Formula  Space group  Case  Functional  Remark  Result  experimental value
Al5Cu3Zn2  Cm  +2.4% uniaxial strain along [001], other dimensions held  PBEsol  -  average DOS within approximately ±0.2 eV of the Fermi level 0.289 states/eV per atom; strain energy Es 3.431 meV/atom; σ (uniaxial, tension positive) 3.021 GPa  -
stannite CoCu2S4Si  -  +1.6% biaxial strain in the (001) plane  SevenNet-0 (machine-learned potential)  -  volume per atom 17.9 Å^3/atom  unstrained CoCu2S4Si (I-42m): volume 17.87 Å³/atom (diffraction)
Al4C2Ge  R3m  -  LDA  -  volume per atom 13.8 Å^3/atom  -
SiO2  P6222  +0.8% biaxial strain in the (10-10) plane  GLLB-SC  doubtful  directionally averaged hole effective mass (harmonic mean) 3.615 m₀  -
BaO3PdSr  Imm2  -  PBEsol  -  effective mass of electrons 0.44 m₀  -
B1 ClLi  -  -  GW (G0W0@PBEsol)  -  calculated direct band gap 8.730 eV  band gap 9.4 eV
NaH  Fm-3m  +1% biaxial strain in the (001) plane  PBEsol  -  D_calc 1.425 g/cm³; mean NN distance 2.385 Å; minimum first-shell distance around H 2.385 Å; largest H–ligand distance in the first coordination shell 2.421 Å; ε⊥ (normal to the (001) plane) -0.520 %  unstrained NaH (Fm-3m): density 1.36 g/cm³ (298 K)
Al3As2Sb  P3m1  -  mBJ  -  effective mass of electrons 0.15 m₀  -